DFT results

## titanium(IV) oxide [#154], uniaxially strained by -0.8% along [11̄00]
Buckingham (force field) results
volume per atom: 21.4 Å3/atom
lab value: unstrained TiO2 (P42/mnm): volume = 10.39 Å³/atom (300 K, diffraction)

## ceria (ceric oxide)
GGA-PBE results
volume per atom: 13.7 Å3/atom
lab value: volume = 13.18 Å³/atom (298 K, diffraction)